Calculations on MoS₄Ti (P6̄m2, no. 187) (-1% [11̄00] uniaxial strain) with rSCAN (remark: doubtful) yield an electronic density of states near the Fermi level (within about 0.2 eV) of 0.133 states/eV per atom.

Calculations on vanadyl phosphate (C2/m, no. 12) (+1.5% shear, axes [010] and [100]) with PET-OMAD-S (machine-learned potential) yield an energy difference ΔE with respect to the unstrained lattice of 0.054 meV/atom and a shear stress σ_s of 0.080 GPa.

Calculations on Ru₂TaTi (P4/mmm, no. 123) with GGA-PBE (remark: without LO-TO splitting) yield a highest optical phonon frequency at Γ of 264 1/cm.

With GGA-PBEsol, we obtain for barium hexaboride (Pm3̄m, no. 221) an a-axis length of 4.247 Å, a theoretical density of 4.384 g/cm3, a mean distance to the closest neighbouring atom of 1.936 Å, a minimum first-shell distance around B of 1.738 Å and a maximum distance from B to its first-shell neighbors of 1.774 Å. As measured, it has a = 4.268 Å (cubic hexaboride) and a density of 4.25 g/cm³ (X-ray density).

With GGA-PBE, we obtain for Fe₂Mn (Fmmm, no. 69) an a-axis length of 2.796 Å, a unit-cell edge length b of 3.980 Å, a c-axis lattice parameter of 12.07 Å, a theoretical density of 8.238 g/cm3, a mean distance to the closest neighbouring atom of 2.432 Å and a minimum first-shell distance around Fe of 2.432 Å.

Calculations on C₆NbTa₅ (Cmmm, no. 65) with MACE-MPA-0 (machine-learned potential) yield an average volume per atom of 11.2 Å3/atom.

With GW (G₀W₀@PBE), we obtain for hafnium trisulfide (P2₁/m, no. 11) (+4.5% biaxial strain in (001), no Poisson relaxation) a calculated minimum direct band gap of 2.178 eV. Experimentally, HfS3 (monoclinic ZrSe3-type, P21/m) has a smallest direct gap of 2.3 eV (nanostructure, UV-vis-NIR absorption).

With GFN1-xTB (tight binding), we obtain for AlAs₄GaIn₂ (P3m1, no. 156) an average volume per atom of 24.7 Å3/atom.

With GGA-PBE, we obtain for O₈Ti₃Zr (C222, no. 21) (ε_biax = +2.4% in the (010) plane) an energy difference ΔE with respect to the unstrained lattice of 11.07 meV/atom and an average in-plane stress (tensile positive) of 5.990 GPa.

Calculations on nickel chromate (Cmcm, no. 63) (-1% [100] uniaxial strain) with GGA-PBE yield a magnetization M of 0.33 μ_B/atom.

Calculations on NiTa₂ (Fm3̄m, no. 225) (-0.8% [001] uniaxial strain) with WC yield a calculated band-gap energy of 0.00 eV. When unstrained NiTa2 (C16, I4/mcm) is measured, the band gap is 0 eV (a metal, no gap).

With r²SCAN, we obtain for ZnS (P3m1) (-3.6% biaxial strain in the (0001) plane, other dimensions held) a mean distance to the closest neighbouring atom of 2.276 Å, a minimum first-shell distance around S of 2.275 Å and a maximum distance from S to its first-shell neighbors of 2.287 Å.